Calculated properties

Calculations on CdK2GeS4 [C2] (keeping the K2CdSnS4 lattice) with DD-RSH-CAM yield a calculated minimum direct band gap of 4.165 eV. Calculations on RbLiZrF6 [P312] (on the lattice of CsLiZrF6) with HSE06 yield a calculated minimum direct band gap of 9.219 eV. With r²SCAN, we obtain for LiBaP [P4/nmm] a calculated minimum direct band gap of 0.529 eV. With DD-r2SCANH, we obtain for zinc-blende MgSe [F-43m] (+1.5% biaxial strain in the (111) plane) a calculated minimum direct band gap of 4.266 eV. Experimentally, unstrained MgSe (zincblende, F-43m) has a band gap of 4.0 eV. With HSE06+D3, we obtain for Ga3InTe3Se [P3m1] (biaxial ε∥ = -1.5%, (0001) plane) a calculated minimum direct band gap of 1.624 eV, an E_strained − E_unstrained of 4.302 meV/atom and a half-trace of the in-plane stress tensor (compression negative) of -1.421 GPa. Calculations on Ca3Al2As4 [C2/c] (+1.2% biaxial strain in the (010) plane) with HSE06 yield a calculated minimum direct band gap of 1.780 eV, an E_strained − E_unstrained of 2.310 meV/atom and a half-trace of the in-plane stress tensor (compression negative) of 1.226 GPa. Calculations on SnCdCu2Te4 [I-42m] with r²SCAN yield a calculated minimum direct band gap of 0.161 eV. With HISS, we obtain for rhombohedral LAO [R-3c] (uniaxially strained by -1.6% along [0001]) a calculated minimum direct band gap of 6.094 eV. Experiment gives unstrained LaAlO3 (R-3c) a band gap of 5.6 eV (single crystal, optical measurement).